Simulation summary

ordered Al₀.₇₅Ga₀.₂₅As (P4̄3m), -0.75% biaxial strain in the (111) plane by DFT-PBEsol (remark: doubtful) → direction-averaged optical dielectric constant 10.48
Cr2HfCN2 (I4/mmm) by SCAN (remark: not the ground state) → net magnetic moment μ 0.96 μB per atom
TaMoN₂ (tantalum molybdenum nitride) (P6₃/mmc) by DFT-PBEsol → mean density of states in a window of roughly ±0.2 eV centred on EF 0.330 states/eV per atom
AlCsSeTe (Fmmm), +1.5% uniaxial strain along [010] by optB88-vdW → electron effective mass 0.42 m_e
ordered Ta₀.₅Nb₀.₅N (Imm2) by PET-OMat-S (machine-learned potential) (remark: without LO-TO splitting) → top zone-centre optical mode 573 1/cm
ordered AlP₀.₅As₀.₅ (P3m1), +1.2% biaxial strain in the (0001) plane by DFT-PBE → out-of-plane strain normal to (0001) -0.540 %
EuIn₂Al₂ intermetallic (Imm2) by DFT-PBEsol → largest single-site spin moment (m_max) 6.597 μ_B
Li₃Ti₂VO₆ (lithium titanium vanadium oxide) (C2/m) by PBE+U → volume 9.4 Å³ per atom
ordered Ge₀.₇₅Si₀.₂₅ (P3̄m1), +1.6% uniaxial strain along [0001] by DFT-r2SCAN → calculated band gap Eg 0.35 eV
nisbite (nickel diantimonide), +1.6% biaxial strain in the (010) plane by DFT-r2SCAN → volume 21.7 Å³ per atom; vs experimental value: unstrained NiSb2 (Pnnm): volume 20.95 Å³/atom (diffraction)
BaCaTi2O6 (R3m) by DFT-PBE → calculated direct gap Eg,dir 2.338 eV
Ga2Cu (P4/mmm) by RPBE (remark: doubtful) → Fermi-surface average of vF 10.61 10⁵ m/s
Ni₃Ag₂CuSn₂ intermetallic (Pmm2) by AM05 → calculated band gap Eg 0.00 eV
NbReS₂Se₂ (P6̄m2), +3% biaxial strain in the (0001) plane by optB88-vdW → mean density of states in a window of roughly ±0.2 eV centred on EF 0.751 states/eV per atom, strain energy per atom 24.54 meV/atom, avg. in-plane stress (+ = tension) 6.135 GPa
CuPt-ordered Ga2AsSb (R3m) by DFT-PBEsol → volume 25.6 Å³ per atom
HfZr₂TiSi₈ (hafnium zirconium titanium silicide) (Cm) by SevenNet-0 (machine-learned potential) → K0 133 GPa
ordered Ta₁.₅Nb₀.₅O₅ (Pm), -2.4% biaxial strain in the (010) plane by SevenNet-l3i5 (machine-learned potential) → volume 13.6 Å³ per atom
InGaAlSb3 (P3m1) by r2SCAN+D3(BJ) → ΘD (elastic) 240.6 K
t-hafnium dioxide, +1.5% biaxial strain in the (001) plane by DFT-PBEsol (remark: doubtful) → lowest q = 0 optical phonon frequency ν_opt (minus sign if imaginary) 39.45 1/cm
MoReTe₄ (molybdenum rhenium telluride) (P6̄m2) by DFT-PBE (remark: doubtful: it includes the strain energy of another functional's geometry) → E_f -0.04 eV per atom
SnS (tin(II) sulfide) (Fm3̄m), on the lattice of SnSe by DFT-r2SCAN → mean nearest-neighbour (NN) spacing 3.008 Å, S-site bond length averaged over the 6 nearest neighbours 3.008 Å
HfZrIrP (hafnium zirconium iridium phosphide) (Pm) by MACE-MPA-0 (machine-learned potential) → lowest q = 0 optical phonon frequency ν_opt (minus sign if imaginary) 77.60 1/cm
F₂N₂TaY (P4̄m2) by DFT-PBE → volume 12.5 Å³ per atom
tetragonal bismuthyl chloride by PBE+D3(BJ) → calculated direct gap Eg,dir 2.950 eV; vs experimental value: smallest direct gap 3.5 eV (298 K, optical absorption)
cubic lead titanium oxide (Pm3̄m), started as Pmmm by vdW-DF-C09 → ΘD (elastic) 512.6 K; vs experimental value: PbTiO3 (P4mm): Debye temperature 337 K (polycrystal, calorimetric, specific heat)
ordered CdSe₀.₂₅Te₀.₇₅ (I4̄2m), on the lattice of Hg4SeTe3 by PBE+D3 → orientationally averaged effective hole mass (harmonic average) 0.136 m_e
FeSb₂ (iron diantimonide) (Pnnm) by DFT-r2SCAN → volume 19.8 Å³ per atom; vs experimental value: volume 20.94 Å³/atom (diffraction)
ordered Hf₀.₇₅Zr₀.₂₅O₂ (I4̄2m) by DFT-PBEsol → calculated direct gap Eg,dir 4.328 eV
Fe₄Co₃Pd intermetallic (Cmmm) by EAM (force field) → K0 186 GPa
Ag₂S (silver(I) sulfide) (Cmcm) by PW91 (remark: doubtful: it relaxed to a cell whose proportions differ from the given one's by over 8%) → calculated direct gap Eg,dir 1.030 eV; vs experimental value: Ag2S (P21/c): band gap 1.1 eV (approximate)
Fe₂PtNi intermetallic (I4/mmm), on the lattice of Fe2CoNi by DFT-PBE → mean density of states in a window of roughly ±0.2 eV centred on EF 0.618 states/eV per atom, Fermi-surface average of vF 4.018 10⁵ m/s, spin polarization near the Fermi level -26.78 %, largest single-site spin moment (m_max) 2.602 μ_B
delafossite ScCuO2 (R-3m), +1.2% uniaxial strain along [0001] by DFT-PBEsol → volume 12.6 Å³ per atom; vs experimental value: unstrained ScCuO2 (R-3m): volume 12.75 Å³/atom (diffraction)